crystal; space group; system; theory; remark; result; expt.
Pb2SbF; P4/mmm; -; RPBE; -; "mean density of states in a window of roughly ±0.2 eV centred on EF 0.284 states/eV per atom; average band velocity magnitude at EF 5.037 10⁵ m/s; shear modulus (VRH average) 19.39 GPa; VRH-averaged elastic modulus E 50.20 GPa; single-crystal elastic constant C11 81.11 GPa; single-crystal elastic constant C12 38.85 GPa"; -
ordered Ge0.25Si0.75O2; C2/m; -; SevenNet-0 (machine-learned potential); -; volume per atom 8.4 Å^3/atom; -
SnHgSeTe; Pmm2; [001] axis strained uniaxially by -2%; PW91; -; "mean density of states in a window of roughly ±0.2 eV centred on EF 0.200 states/eV per atom; average band velocity magnitude at EF 6.727 10⁵ m/s"; -
Ni6GaSn; P-6m2; +3.6% equibiaxial strain in (0001), other strain components zero; PBE; -; "elastic strain energy 33.45 meV atom⁻¹; mean in-plane stress σ∥ (positive = tensile) 11.44 GPa"; -
Au2Ge; Fd-3m; -; PET-OMAD-S (machine-learned potential); -; volume per atom 18.9 Å^3/atom; -
zinc silicon nitride (ZnSiN2); P-6m2; -; PBE; without LO-TO splitting; highest optical phonon frequency at Γ 568 cm^-1; -
PbGe2Te2Se; P1; -; PET-OMat-S (machine-learned potential); -; compression modulus 30 GPa; -
AlSbP2Br2; P2/m; under 2 GPa; PBEsol; -; mean density of states in a window of roughly ±0.2 eV centred on EF 0.230 states/eV per atom; -
InAlGa2O6; Cm; +3.6% uniaxial strain along [100], other dimensions held; r2SCAN0; -; calculated band gap 4.64 eV; -
SnWTe4; P-6m2; ε_biax = -3% in the (0001) plane; rev-vdW-DF2; -; relative change in the (0001) interplanar spacing 1.951 %; -
Sb2SeTe2; -; sheet, +3.6% biaxial strain in its plane; HSE06@PBE; doubtful; electron affinity χ 4.42 eV; -
MgCdTe2; P3m1; -; PBE; -; orientationally averaged effective hole mass (harmonic average) 0.299 m0; -
cubic zinc telluride; -; ε_biax = +1.5% in the (001) plane; PBE; -; "elastic strain energy 2.470 meV atom⁻¹; mean in-plane stress σ∥ (positive = tensile) 0.901 GPa"; -
ordered TiMo0.5W0.5Si4; C222; -; MACE-MPA-0 (machine-learned potential); -; volume per atom 13.7 Å^3/atom; -
MnFeF4; Cmmm; -; PET-OMat-S (machine-learned potential); without LO-TO splitting; highest optical phonon frequency at Γ 459 cm^-1; -
ordered NaCl0.6Br0.4; Immm; -; HSE06@PBE; -; calculated lowest direct band-gap energy E_dir 5.494 eV; -
CdMn3Se4; P3m1; ε_biax = +0.8% in the (0001) plane; r2SCAN; -; calculated band gap 0.86 eV; -
Ag2HfMoF12; Cmmm; at 6 GPa; r2SCAN; -; calculated band gap 0.00 eV; -
ordered W0.75Mo0.25O3; Pmm2; ε_biax = -1.5% in the (001) plane; PBEsol; -; "length of lattice vector a 5.240 Å; b-axis length 10.48 Å; lattice parameter c 3.997 Å; theoretical density 6.348 g cm⁻³; average nearest-neighbour interatomic distance 1.812 Å; shortest Mo–neighbor distance in the first coordination shell 1.712 Å"; -
ordered ZrS1.5Se0.5; P3m1; -; r2SCAN+rVV10; -; compression modulus 37 GPa; -
CuAu-ordered Ga0.5In0.5Sb; -; under 1.5 GPa; PBEsol; -; lowest ω_opt(Γ) (< 0 if imaginary) 37.23 cm^-1; -
AsSbSTe2; -; 2D form, isotropic in-plane strain of +1.5%; LAK; -; "orientationally averaged effective hole mass (harmonic average) 0.583 m0; elastic strain energy 3.683 meV atom⁻¹; average in-plane stress σ2D (+ tensile, − compressive) 1.311 N/m"; -
lithium zinc phosphate (LiZnPO4); I-4; -; PET-OMat-S (machine-learned potential); -; "single-crystal elastic constant C44 40.50 GPa; isotropic Poisson ratio (VRH) 0.305; vL (polycrystal) 5.563 km/s; speed of sound (shear waves, polycrystal) 2.948 km/s; θD from elastic constants 424.9 K"; -
KCaSnNbO6; F-43m; -; MACE-MPA-0 (machine-learned potential); -; enthalpy of formation -2.41 eV per atom; -
rocksalt sodium iodide; -; [111] axis strained uniaxially by -4.5%; r2SCAN; -; average electron effective mass 0.28 m0; -
ZrZn2Al; P4/mmm; constrained to the ZrZn2Ga lattice; revPBE; -; "mean density of states in a window of roughly ±0.2 eV centred on EF 0.333 states/eV per atom; average band velocity magnitude at EF 6.008 10⁵ m/s"; -
antimony (Sb); I41/amd; -; PET-OMAD-S (machine-learned potential); -; volume per atom 28.2 Å^3/atom; Sb (R-3m): volume 30.14 Å³/atom (diffraction)
antiperovskite Ca3PbO; Pm-3m; +2% uniaxial strain along [110], other dimensions held; r2SCAN+rVV10; -; "elastic strain energy 3.667 meV atom⁻¹; σ (uniaxial, tension positive) 2.424 GPa"; -
PtAuNi2Si4; Pm; -; PBEsol; -; mean density of states in a window of roughly ±0.2 eV centred on EF 0.384 states/eV per atom; -
LuYZrTa; Pmm2; -; SevenNet-l3i5 (machine-learned potential); -; compression modulus 82 GPa; -
LaIr3Pb2; P6/mmm; -; PBEsol; -; enthalpy of formation 0.04 eV per atom; -
2H-silicon carbide; P63mc; starting from the wurtzite structure; SevenNet-0+D3(BJ) (machine-learned potential); -; ΔE (vs. R3m phase) 5.64 meV atom⁻¹; -